r2SCAN run on La2FeN3 [Immm] finished: volume = 14.9 Å³/atom
r2SCAN+rVV10 run on Bi2 Ca1 Zn2 [P-3m1, No. 164] finished: volume = 26.9 Å³/atom
rev-vdW-DF2 run on As1 La2 P2 [P4/nmm, No. 129] finished: volume = 24.8 Å³/atom
r2SCAN run on K2AgF5 [P4/mmm] finished: volume = 18.3 Å³/atom
r2SCAN+U run on KNiRhF6 [F-43m] finished: volume = 14.0 Å³/atom
r2SCAN run on InBr [Cmcm] finished: volume = 32.5 Å³/atom; vs experiment: volume 32.67 Å³/atom (diffraction)
r2SCAN run on LuSbO4 [I41/a] finished: volume = 12.1 Å³/atom
r2SCAN+rVV10 run on Cl6 Cs2 Si1 [Fm-3m, No. 225] finished: volume = 28.5 Å³/atom